DFT results

SCAN predicts that CoIn2 [Fm-3m] (at the lattice parameters of PdIn2) has a calculated band gap of 0.00 eV.
optB88-vdW gives B2 W0.5Mo0.5 a calculated band gap of 0.00 eV.
PET-OMat-S (machine-learned potential) predicts that Cr2TiTe2Se2 [Cm] (under uniaxial strain of -1% in the [100] direction) has a volume of 22.3 Å³ per atom.
r²SCAN+rVV10 predicts that Sr4Sn3O10 [I4/mmm] ((100) in-plane biaxial strain of +0.8%) has a hole mass (harmonic mean over directions) of 1.275 m_e.
WC predicts that MgGaAlS3Se [Cm] (remark: doubtful: it includes the strain energy of another functional's geometry) has an energy relative to the P1 order of 15.91 meV/atom.
PBEsol predicts that InGaAlN3 [P3m1] has a bulk modulus of 168 GPa.
PBEsol+DMFT predicts that TiW [P4/mmm] has a largest lasting moment of a d shell in the paramagnet of 0.177 μB, a largest instantaneous moment of a d shell of 1.600 μB and a mass enhancement of the quasiparticles of 1.079.
WC predicts that TaFe6Cd [P4/mmm] has a calculated band gap of 0.00 eV.
PBEsol predicts that Ta5Mn4Ni [P4/mmm] (under an applied pressure of 16 GPa) has a density of states within about 0.2 eV of the Fermi level of 0.544 states/eV per atom.
SevenNet-0 (machine-learned potential) predicts that CuAlGaTe4 [P222] has a shear modulus (Hill average) of 9.21 GPa, a Young's modulus (Hill average) of 25.15 GPa, a Poisson's ratio (Hill average) of 0.365, a longitudinal speed of sound in a polycrystal of 2.876 km/s, a transverse speed of sound in a polycrystal of 1.326 km/s and an elastic Debye temperature of 142.6 K.
PBEsol predicts that YMnFeGe2 [I-4m2] (+1.5% biaxial (001) strain at constant perpendicular cell length) has a density of states within about 0.2 eV of the Fermi level of 0.471 states/eV per atom, a spin polarisation near the Fermi level of -10.75 %, a largest spin moment on one atom of 2.422 μB, a magnetocrystalline anisotropy (positive for an easy axis) of 0.088 meV/atom, a magnetocrystalline anisotropy per volume (positive for an easy axis) of 0.864 MJ/m³ and an orbital moment of the most magnetic element of 0.024 μB.
HSE06 predicts that Al2Ga2S5Se [C2] ((001) in-plane biaxial strain of -0.75%) has an electron effective mass of 0.47 electron masses.
PET-OMAD-S+D3(BJ) (machine-learned potential) predicts that GaSCl [Amm2] ((001) in-plane biaxial strain of +0.75%) (remark: doubtful: it relaxed to a cell whose proportions differ from the given one's by over 8%) has an energy relative to the unstrained cell of 0.653 meV/atom and a mean in-plane stress, positive in tension of 0.587 GPa.
As measured, MgSnN2 (alloy, Fm-3m) has a band gap of 2.3 eV. mTASK predicts that MgSnN2 [R-3m] has a calculated band gap of 3.14 eV.
SevenNet-0 (machine-learned potential) gives CaLi4As2 [R-3m] a shear modulus (Hill average) of 25.51 GPa, a Young's modulus (Hill average) of 63.54 GPa, an elastic constant C11 of 89.04 GPa, an elastic constant C12 of 31.47 GPa, an elastic constant C13 of 18.69 GPa and an elastic constant C33 of 65.81 GPa.
r2SCAN predicts that Zr2S [P63/mmc] (at 7.5 GPa) has a density of states within about 0.2 eV of the Fermi level of 0.376 states/eV per atom.
r²SCAN+D3(BJ)-ATM predicts that C3H5N9 [P-1] (at 4.5 GPa) has an electron effective mass of 1.70 electron masses.
rev-vdW-DF2 gives C6N4 [P21/c] (at 2 GPa) a volume of 13.3 Å³ per atom.
HSE06 gives Rh8Ge [I4/mmm] (+3% biaxial strain in the (110) plane) a density of states within about 0.2 eV of the Fermi level of 0.935 states/eV per atom.
PBEsol predicts that HgPtF6 [R-3] has a median energy of the optical transitions of 6.185 eV.
r2SCAN gives Zn3S2Se [P-4m2] a lattice constant a of 3.877 Å, a lattice constant c of 16.44 Å, a density of 4.561 g/cm³ and a mean distance to the nearest neighbour of 2.366 Å.
vdW-DF3-opt2 predicts that WSnTe4 [Cm] (remark: doubtful: it includes the strain energy of another functional's geometry) has a formation energy of 0.08 eV per atom.
Experimentally, unstrained Sr2TiO4 (Ruddlesden-Popper n=1 layered perovskite, tetragonal, I4/mmm) has a band gap of 3.33 eV (powder, UV-Vis diffuse reflectance). r2SCAN gives Ruddlesden-Popper Sr2TiO4 ([110]–[001] shear strain: +1.5%) a calculated band gap of 2.43 eV.
vdW-DF2 predicts that pyrochlore Lu2V2O7 (under an applied pressure of 6 GPa) has a calculated band gap of 0.00 eV.